{"compound": "ScFe6Ge6", "space_group": "P6/mmm", "system": "opposite spins on successive (0001) layers", "expt.": "ScFe6Ge6 (P6/mmm): volume 13.66 Å³/atom (diffraction)", "method": "DFT (r2SCAN)", "V/N [Å³ per atom]": 13.9}
{"compound": "MgCdZn2O4", "space_group": "Cm", "system": "(001) biaxial strain, ε = -1%", "method": "DFT-PBE", "V/N [Å³ per atom]": 13.3}
{"compound": "HfTi2V3N6", "space_group": "C2/m", "method": "DFT-PBEsol", "formation enthalpy [eV per atom]": -1.57}
{"compound": "Li3TaSe2Te2", "space_group": "Cmm2", "method": "HSE03", "calculated E_g [eV]": 2.55}
{"compound": "CaGeCl4", "space_group": "P4/nmm", "method": "rev-vdW-DF2", "formation enthalpy [eV per atom]": -1.59}
{"compound": "Ta3V8W", "space_group": "R3m", "system": "+2.4% biaxial strain parallel to (0001), zero out-of-plane strain", "method": "LAK", "calculated E_g [eV]": 0.00}
{"compound": "YTe", "space_group": "P-6m2", "expt.": "YTe (phase not stated): bulk modulus 67 GPa", "method": "DFT-PBE", "K_0 [GPa]": 60}
{"compound": "ordered Hf0.75Zr0.25O2", "space_group": "C2/m", "system": "(001) biaxial strain, ε = -3%", "method": "PET-OMAD-S+D3(BJ) (machine-learned potential)", "strain-induced change in total energy [meV per atom]": 19.72, "half-trace of the in-plane stress tensor (compression negative) [GPa]": -8.617}
{"compound": "cubic perovskite CsGeBr3", "method": "hybrid DFT (HSE06)", "calculated E_g^dir [eV]": 1.043}
{"compound": "Sc2TiN2O2", "space_group": "P-6m2", "method": "DFT-PBEsol", "formation enthalpy [eV per atom]": -2.28}
{"compound": "ZrGeO4", "space_group": "Cmmm", "method": "GW (G0W0 from PBE)", "calculated E_g^dir [eV]": 3.058}
{"compound": "NiAl7", "space_group": "Cmmm", "method": "DFT-PBE", "lattice parameter a [Å]": 7.666, "lattice parameter b [Å]": 11.61, "unit cell dimension c [Å]": 2.778, "density ρ [g/cm³]": 3.325, "average nearest-neighbor distance [Å]": 2.630}